Calculated properties

## CaZr2Ni2 (space group I4/mmm, #139)
r²SCAN results
density of states within about 0.2 eV of the Fermi level: 0.451 states/eV per atom

## BaHfP2O8 (space group P-3m1)
MACE-MPA-0 (machine-learned potential) results
volume: 15.7 Å³ per atom

## VIrGe (space group F-43m, #216)
PBEsol results
calculated band gap: 0.27 eV

## InAl2GaBAs5 (space group Cm, #8)
HSE06 results
shortest distance from Al to its first shell of neighbours: 2.420 Å
longest distance from Al to its first shell of neighbours: 2.480 Å

## HfCoNiSi3 (space group R3m)
r²SCAN results
remark: without LO-TO splitting
top optical phonon: 348 cm⁻¹

## Sc2ZnGeO6 (space group R-3)
PBEsol results
elastic constant C33: 218.6 GPa
elastic constant C44: 56.87 GPa
Poisson's ratio (Hill average): 0.314
longitudinal speed of sound in a polycrystal: 6.932 km/s
transverse speed of sound in a polycrystal: 3.608 km/s
elastic Debye temperature: 544.1 K

## B19 VPt (space group Pmma, #51)
PBEsol results
lowest optical phonon at the zone centre (negative if imaginary): 95.11 cm⁻¹

## Ba2Te2SeS (space group P1), +1.2% biaxial strain in the (001) plane
vdW-DF results
volume: 39.9 Å³ per atom

## zinc monoselenide (ZnSe), at 2 GPa
MACE-MPA-0+D3(BJ) (machine-learned potential) results
remark: without LO-TO splitting
top optical phonon: 217 cm⁻¹
measured: ZnSe (zinc blende, F-43m) at ambient pressure: highest zone-centre phonon 205 cm⁻¹ (powder, 300 K, Raman scattering)

## GaAl3P2Bi2 (space group R3m, #160), -0.75% isotropic strain within the (0001) plane
MACE-MPA-0 (machine-learned potential) results
lowest optical phonon at the zone centre (negative if imaginary): 33.49 cm⁻¹

## CaCu2SiS4 (space group I-42m, #121)
rSCAN results
remark: doubtful: it includes the strain energy of another functional's geometry
energy of formation: -1.01 eV per atom

## BaPt4Ga (space group F-43m, #216)
HSE06 results
remark: without LO-TO splitting
top optical phonon: 207 cm⁻¹

## SbGaTe3 (space group P21/m, #11)
DD-r2SCANH+SOC results
calculated smallest direct gap: 0.696 eV

## MgZnO2 (space group P-6m2, #187), at 8 GPa
PBEsol results
volume: 10.6 Å³ per atom

## AlSiP (space group R3m, #160)
PBEsol results
shear modulus (Hill average): 49.00 GPa
Young's modulus (Hill average): 123.8 GPa
elastic constant C11: 159.4 GPa
elastic constant C12: 56.72 GPa
elastic constant C13: 42.66 GPa

## CsZnAs (space group P63/mmc, #194)
HSE06 results
density: 4.837 g/cm³
mean distance to the nearest neighbour: 2.932 Å
lattice constant a: 4.282 Å
lattice constant c: 11.81 Å
mean distance from the Cs site to its 12 nearest neighbours: 3.852 Å

## CaCuPtSi2 (space group I-4m2, #119)
MACE-MPA-0 (machine-learned potential) results
bulk modulus: 102 GPa

## Ba2CoZnO2Se2 (space group P3m1, #156), in the Sr2CoZnO2Se2 lattice
HSE06 results
calculated band gap: 2.56 eV

## Ca2RuZn3 (space group R-3m, #166)
HSE06 results
elastic constant C33: 119.8 GPa
elastic constant C44: 31.96 GPa
Poisson's ratio (Hill average): 0.324
longitudinal speed of sound in a polycrystal: 4.462 km/s
transverse speed of sound in a polycrystal: 2.277 km/s
elastic Debye temperature: 284.2 K

## Ca2Co3Cu (space group R-3m, #166)
PBEsol+DMFT results
largest lasting moment of a d shell in the paramagnet: 0.843 μB
largest instantaneous moment of a d shell: 1.551 μB
mass enhancement of the quasiparticles: 2.958

## Ca3Ag2Cu (space group Cmmm, #65)
r²SCAN results
density of states within about 0.2 eV of the Fermi level: 0.728 states/eV per atom
Drude plasma energy (mean over directions): 6.222 eV
resistivity times mean free path, ρλ (mean over directions): 9.490 10⁻¹⁶ Ω m²

## Sc4GaAs5 (space group Imm2)
HISS+SOC results
mean electron mass: 1.09 electron masses

## Pd5Si (space group R32, #155)
SCAN+rVV10 results
density of states within about 0.2 eV of the Fermi level: 0.637 states/eV per atom

## AgNiP (space group P4/nmm, #129)
r²SCAN results
density: 7.633 g/cm³
mean distance to the nearest neighbour: 2.356 Å
lattice constant a: 3.800 Å
lattice constant c: 5.953 Å
mean distance from the Ag site to its 9 nearest neighbours: 2.831 Å

## Na2HgBr3Cl (space group Amm2, #38)
HSE06 results
calculated band gap: 2.91 eV

## B3N2Sb (space group P-4m2, #115)
PET-MAD-S 1.6 (machine-learned potential) results
remark: without LO-TO splitting
top optical phonon: 1116 cm⁻¹

## AgYScAl (space group F-43m, #216)
HSE06 results
calculated band gap: 0.00 eV

## SrBa2Zn2Ga2 (space group R-3m, #166)
PET-OMat-S (machine-learned potential) results
lowest optical phonon at the zone centre (negative if imaginary): 29.97 cm⁻¹

## Ni2Ga2Si (space group P-3m1, #164)
HSE06 results
density of states within about 0.2 eV of the Fermi level: 0.183 states/eV per atom

## Rb2TlInO4 (space group P2/m), -1% biaxial strain in the (010) plane
r²SCAN results
longest distance from In to its first shell of neighbours: 2.257 Å
strain normal to the (010) plane: 0.832 %

## HfTiSe2Te2 (space group P3m1, #156), +2% isotropic strain within the (0001) plane
r2SCAN+rVV10 results
volume: 27.3 Å³ per atom

## GeSiC2 (space group R3m, #160), -0.5% uniaxial deformation along [0001]
PBEsol results
remark: without LO-TO splitting
top optical phonon: 934 cm⁻¹